Simulation summary

With SevenNet-l3i5+D3(BJ) (machine-learned potential), we obtain for tetragonal WS3 (P4/nmm, no. 129) (external pressure of 2 GPa) (remark: doubtful: it relaxed to a cell whose proportions differ from the given one's by over 8%) a volume per atom of 27.2 Å³/atom. Calculations on tetragonal CoAl2 (I4/mmm, no. 139) with DFT (r2SCAN) yield a volume per atom of 14.7 Å³/atom. With DFT (PBE), we obtain for wurtzite AlSb (P63mc) (-1.2% biaxial strain in the (0001) plane) a volume per atom of 29.7 Å³/atom. Experiment gives unstrained AlSb (F-43m) a volume of 28.86 Å³/atom (diffraction). Calculations on Al3NbC4 (Cmmm) with DFT (PBE) yield a volume per atom of 10.2 Å³/atom. Calculations on tetragonal La6ZnInC2 (P4/mmm, no. 123) with SevenNet-0 (machine-learned potential) yield a volume per atom of 28.4 Å³/atom. With MACE-MPA-0 (machine-learned potential), we obtain for rhombohedral CaAl2TiO6 (R32, no. 155) a volume per atom of 9.9 Å³/atom. Calculations on rhombohedral Al3Ni2 (R-3m, no. 166) ((11-20) biaxial strain, ε = +1%) with SevenNet-l3i5 (machine-learned potential) yield a volume per atom of 13.7 Å³/atom. With SevenNet-l3i5+D3(BJ) (machine-learned potential), we obtain for rhombohedral LuAgPF (R3m, no. 160) (external pressure of 8 GPa) a volume per atom of 14.9 Å³/atom. With CHGNet 0.3.0 (machine-learned potential), we obtain for SiGe (Cm) (+0.8% biaxial strain in the (001) plane) a volume per atom of 22.2 Å³/atom. With PET-OMAD-S (machine-learned potential), we obtain for orthorhombic BaI2 a volume per atom of 40.5 Å³/atom. In the lab, BaI2 (Pnma) shows a volume of 42.18 Å³/atom (diffraction). With DFT (PBE), we obtain for chalcopyrite AgGaTe2 a volume per atom of 31.5 Å³/atom. Experimentally, AgGaTe2 (I-42d) has a volume of 29.51 Å³/atom (diffraction). Calculations on trigonal AlBNAs (P3m1, no. 156) with DFT-LDA yield a volume per atom of 13.4 Å³/atom.